Computed values

rhombohedral La1 P1 S1 Y1 (space group R3m)
functional: r2SCAN+D3(BJ)+SOC
electronic DOS in a window of about ±0.2 eV centered on the Fermi energy: 0.334 states/eV per atom
average v_F: 7.075 10⁵ m/s

tetragonal Bi1 Y1 Zr1 (space group I4/mmm)
functional: PBEsol
electronic DOS in a window of about ±0.2 eV centered on the Fermi energy: 0.932 states/eV per atom
G_VRH: 39.37 GPa
Young's modulus (Voigt–Reuss–Hill average): 101.5 GPa
elastic tensor component C11: 112.7 GPa
elastic tensor component C12: 74.04 GPa
elastic tensor component C13: 48.98 GPa

(010) monoclinic Li2 O4 Pb1 Rb2 surface (space group C2/m), slab thickness = 6.9 Å
functional: EV93
calculated bandgap: 0.85 eV

monoclinic Al5 As4 In1 P2 (space group Pm)
functional: HSE06
calculated width of the largest electronic gap close to E_F: 1.651 eV
calculated occupied-unoccupied gap: 1.651 eV

tetragonal Au1 Ba2 Pd4 Sn3 (space group P-4m2)
functional: LDA
electronic DOS in a window of about ±0.4 eV centered on the Fermi energy: 0.541 states/eV per atom

orthorhombic Cd4 Mn3 Sc2 (space group Fmmm)
functional: HISS
calculated bandgap: 0.00 eV

BaCa2Ag3O6 (space group C2/m)
functional: LAK
remark: doubtful: it includes the strain energy of another functional's geometry
ΔH_f: -1.67 eV atom⁻¹

tetragonal Ca1 La5 (space group P4/mmm), Hf incorporated on the Ca sublattice (Hf_Ca), on 1 of 4 sublattice sites
functional: SevenNet-l3i5 (machine-learned potential)
ΔE_sub: 1.07 eV

anti-ThCr2Si2-type La2BiO2, Sc incorporated on the La sublattice (Sc_La), on 1 of 10 sublattice sites
functional: r²SCAN
electronic DOS in a window of about ±0.4 eV centered on the Fermi energy: 0.166 states/eV per atom

monoclinic Ge11 Sn1 (space group Pm)
functional: GFN1-xTB (tight binding)
electronic DOS in a window of about ±0.4 eV centered on the Fermi energy: 0.081 states/eV per atom

TaNbN2 (space group Imm2)
functional: SevenNet-l3i5 (machine-learned potential)
G_VRH: 152.2 GPa
Young's modulus (Voigt–Reuss–Hill average): 387.0 GPa
Poisson's ratio from the Hill-averaged bulk and shear moduli: 0.272
isotropic aggregate V_P: 6.527 km s⁻¹
shear sound speed (polycrystalline): 3.655 km s⁻¹
Debye temperature (elastic): 544.6 K

PtGeTe (space group Pca21), (100) surface, 12.5 Å film
functional: TPSS
electron work function: 4.65 eV

rhombohedral ordered CuCNSe0.75S0.25 (space group R3m)
functional: HISS+SOC
remark: doubtful: it includes the strain energy of another functional's geometry
ΔE_mix vs. R3m CuCNS and R3m CuCNSe: 1.278 meV per atom

Ba4Mg4As3PO2 (space group Amm2)
functional: GAM
calculated bandgap: 0.27 eV

BaLaPd2Sb2 (space group P-3m1), Bi substituting for Sb, 1 in 8
functional: r2SCAN+SOC
remark: doubtful
electronic DOS in a window of about ±0.4 eV centered on the Fermi energy: 0.418 states/eV per atom

Ti2Al (space group P-62m), (10-10) surface, 4.3 Å film
functional: LDA
remark: doubtful: it includes the strain energy of another functional's geometry
surface energy per unit area: 1.97 J m-2

(110) cubic Ga1 Ni2 Ta1 surface (space group Fm-3m), slab thickness = 6.3 Å
functional: r2SCAN+rVV10
surface energy per unit area: 2.41 J m-2

Sn2SiGe3 (space group P1), neutral Sn vacancy (next to 3 Ge and 1 Sn), 24-atom cell
functional: r²SCAN
average nearest-neighbor outward relaxation at the defect site: -0.239 Å
max. displacement of host atoms: 0.565 Å

hexagonal Al3 Hf2 Zr2 (space group P6/mmm), Ta incorporated on the Zr sublattice (Ta_Zr), on 1 of 12 sublattice sites
functional: HISS
electronic DOS in a window of about ±0.4 eV centered on the Fermi energy: 0.370 states/eV per atom

Zr4Co7Ge6 (space group Im-3m), neutral Ge-on-Co antisite (6-fold site), 34-atom cell
functional: r2SCAN+rVV10
electronic DOS in a window of about ±0.4 eV centered on the Fermi energy: 0.680 states/eV per atom

Zr4CoGa (space group P4/mcc), neutral Ga-on-Co antisite, 24-atom cell, from the pure elements
functional: BEEF-vdW
remark: doubtful: it includes the strain energy of another functional's geometry
defect formation enthalpy ΔH_f: -0.39 eV

Mg2ZrPt3 (space group P4/mmm), Hf substituting for Zr, 1 in 4
functional: mBEEF
remark: doubtful
ΔE_sub: -0.09 eV

(001) monoclinic Ga1 La2 N3 surface (space group C2/c), slab thickness = 11.9 Å
functional: r²SCAN
E_vac − E_CBM: 2.04 eV

tetragonal C1 N2 Nb1 Ti2 (space group I4mm)
functional: r²SCAN
ΔH_f: -1.44 eV atom⁻¹

Sr2GaAl7 (space group P-4m2), Li substituting for Ga, 1 in 4
functional: BEEF-vdW
electronic DOS in a window of about ±0.4 eV centered on the Fermi energy: 0.267 states/eV per atom

ScVO4 (space group C2/c), Bi substituting for V, 1 in 4
functional: HSE06
calculated width of the largest electronic gap close to E_F: 3.576 eV
calculated occupied-unoccupied gap: 3.576 eV
observed: undoped ScVO4 (I41/amd): optical gap 3.49 eV (77 K, lowest band of the luminescence excitation spectrum)

tetragonal Au1 Ge1 La2 (space group P4/mmm)
functional: MACE-MPA-0 (machine-learned potential)
remark: without LO-TO splitting
highest optical phonon frequency at Γ: 121 cm-1

monoclinic Cl4 O2 Pd1 Pt3 (space group C2/m)
functional: r²SCAN
crystal density: 6.961 g/cm3
mean nearest-neighbour distance: 2.146 Å
cell parameter a: 11.67 Å
cell length b: 6.501 Å
c: 6.480 Å
conventional unit cell angle β: 122.9 degrees

NaCl-type neptunium monoarsenide
functional: OFR2
magnetization M: 1.89 μB/atom

Fr4RbBr5 (space group Immm), (010) surface, 14.5 Å film
functional: r²SCAN
E_vac − E_CBM: 1.34 eV

tetragonal Ni4 Pd1 Pt3 Sn8 (space group I4mm)
functional: vdW-DF2
ΔH_f: -0.11 eV atom⁻¹

tetragonal As1 Cu2 S4 Zn1 (space group I-42m)
functional: r2SCAN+SOC
electronic DOS in a window of about ±0.4 eV centered on the Fermi energy: 0.309 states/eV per atom